DFT-PBEsol gives PtNiCo2 (P4mm) a frequency of the lowest Γ-point optical mode (negative values denote imaginary frequencies) of 144.7 cm⁻¹. PET-OMat-S (machine-learned potential) predicts that orthorhombic iridium ditelluride (#58) has a frequency of the lowest Γ-point optical mode (negative values denote imaginary frequencies) of 63.30 cm⁻¹. PET-MAD-S 1.6 (machine-learned potential) gives orthorhombic SrHfBi2Sb2 (#39) a frequency of the lowest Γ-point optical mode (negative values denote imaginary frequencies) of -120.3 cm⁻¹. In the lab, LaScO3 (Pnma) shows a refractive index of 2.15 (film, ellipsometry at 400 nm). DFT-PBEsol predicts that monoclinic lanthanum scandium oxide (#11) has a frequency of the lowest Γ-point optical mode (negative values denote imaginary frequencies) of 104.1 cm⁻¹, an average ε_∞ of 4.242 and an orientationally averaged refractive index in the long-wavelength limit of 2.059. Stillinger-Weber (force field) gives Hg2Zn2S3Se (P3m1) a frequency of the lowest Γ-point optical mode (negative values denote imaginary frequencies) of 38.55 cm⁻¹. MACE-MPA-0 (machine-learned potential) predicts that orthorhombic ZrNiSi2 (#26) has a frequency of the lowest Γ-point optical mode (negative values denote imaginary frequencies) of 60.33 cm⁻¹. SevenNet-l3i5 (machine-learned potential) predicts that orthorhombic Zr2NbO6 (#71) has a frequency of the lowest Γ-point optical mode (negative values denote imaginary frequencies) of 55.69 cm⁻¹. MACE-MPA-0 (machine-learned potential) gives tetragonal Cs5Sr2As3 (#139) a frequency of the lowest Γ-point optical mode (negative values denote imaginary frequencies) of 29.80 cm⁻¹. DFT-PBE predicts that BaF2 (Fm-3m) (on the lattice of SrF2) (remark: doubtful) has a frequency of the lowest Γ-point optical mode (negative values denote imaginary frequencies) of 282.1 cm⁻¹. PET-MAD-S 1.6 (machine-learned potential) gives cubic Ca3GeSe4 (#221) a frequency of the lowest Γ-point optical mode (negative values denote imaginary frequencies) of -134.1 cm⁻¹. DFT-PBEsol predicts that InAl5N6 (P3m1) (at 15 GPa) has a frequency of the lowest Γ-point optical mode (negative values denote imaginary frequencies) of 70.80 cm⁻¹, an average ε_∞ of 4.953 and an orientationally averaged refractive index in the long-wavelength limit of 2.226. DFT-PBE gives wurtzite InP (P63mc) (+4.5% uniaxial strain along [0001], other dimensions held) a frequency of the lowest Γ-point optical mode (negative values denote imaginary frequencies) of 56.47 cm⁻¹. MACE-MPA-0 (machine-learned potential) gives tetragonal BaNi2AsBi (#107) a frequency of the lowest Γ-point optical mode (negative values denote imaginary frequencies) of -52.27 cm⁻¹. MACE-MPA-0 (machine-learned potential) gives trigonal NbMoCN (#156) a frequency of the lowest Γ-point optical mode (negative values denote imaginary frequencies) of 94.22 cm⁻¹. DFT-PBE gives rhombohedral zinc germanium dinitride (#160) ([11-20]–[1-100] shear strain: +1.5%) a frequency of the lowest Γ-point optical mode (negative values denote imaginary frequencies) of 120.2 cm⁻¹. DFT-PBE gives trigonal ordered Mg0.5Zn0.5O (#156) ((0001)-plane biaxial strain: +1%) a frequency of the lowest Γ-point optical mode (negative values denote imaginary frequencies) of 131.7 cm⁻¹, an average ε_∞ of 3.793 and an orientationally averaged refractive index in the long-wavelength limit of 1.948. DFT-PBEsol gives cubic ordered Ga0.25In0.75N (#215) a frequency of the lowest Γ-point optical mode (negative values denote imaginary frequencies) of 118.0 cm⁻¹. DFT (LDA) gives orthorhombic InGa2As2Sb (#44) a frequency of the lowest Γ-point optical mode (negative values denote imaginary frequencies) of 45.49 cm⁻¹. SevenNet-l3i5 (machine-learned potential) gives tetragonal NiPtAgAl (#99) (remark: doubtful: it relaxed to a cell whose proportions differ from the given one's by over 8%) a frequency of the lowest Γ-point optical mode (negative values denote imaginary frequencies) of 78.97 cm⁻¹. RPBE gives CsNaCl2 (R-3m) a frequency of the lowest Γ-point optical mode (negative values denote imaginary frequencies) of 53.87 cm⁻¹. MACE-MPA-0 (machine-learned potential) gives GdRu3Si2 (P6/mmm) a frequency of the lowest Γ-point optical mode (negative values denote imaginary frequencies) of 56.33 cm⁻¹. SevenNet-l3i5+D3(BJ) (machine-learned potential) gives hexagonal B2NP (#187) (remark: doubtful: it relaxed to a cell whose proportions differ from the given one's by over 8%) a frequency of the lowest Γ-point optical mode (negative values denote imaginary frequencies) of -358.9 cm⁻¹. DFT-PBEsol predicts that cubic AuBiIn (#216) has a frequency of the lowest Γ-point optical mode (negative values denote imaginary frequencies) of 88.35 cm⁻¹. PBE+D3(BJ) gives hexagonal Na2InSn (#194) (remark: doubtful) a frequency of the lowest Γ-point optical mode (negative values denote imaginary frequencies) of -49.06 cm⁻¹.